## Tl₂PuO₂Cl₄ in C2/m, No. 12
r²SCAN+rVV10 results
K/μ: 2.90
longitudinal speed of sound: 2.31 km/s
sound velocity v_T (shear mode): 1.12 km/s
average sound speed v_avg: 1.26 km/s
T_D: 129 K
minimum lattice thermal conductivity: 0.30 W m⁻¹ K⁻¹

## Y₄Ag₃Au in P4/mmm, No. 123
DFT (r2SCAN) results
remark: metallic, and in good metals electrons carry most of the heat
K/μ: 2.46
longitudinal speed of sound: 3.94 km/s
sound velocity v_T (shear mode): 2.02 km/s
average sound speed v_avg: 2.27 km/s
T_D: 235 K
minimum lattice thermal conductivity: 0.54 W m⁻¹ K⁻¹

## A-site-ordered perovskite calcium copper ruthenate
DFT (r2SCAN) results
K/μ: 2.41
longitudinal speed of sound: 7.40 km/s
sound velocity v_T (shear mode): 3.83 km/s
average sound speed v_avg: 4.28 km/s
T_D: 589 K
minimum lattice thermal conductivity: 1.8 W m⁻¹ K⁻¹
measured: Debye temperature = 519 K (polycrystal, calorimetric, T³ term of the heat capacity)

## FePt9Zn2 in P4/mmm
DFT (r2SCAN) results
remark: metallic, and in good metals electrons carry most of the heat
K/μ: 2.93
longitudinal speed of sound: 4.37 km/s
sound velocity v_T (shear mode): 2.12 km/s
average sound speed v_avg: 2.38 km/s
T_D: 289 K
minimum lattice thermal conductivity: 0.80 W m⁻¹ K⁻¹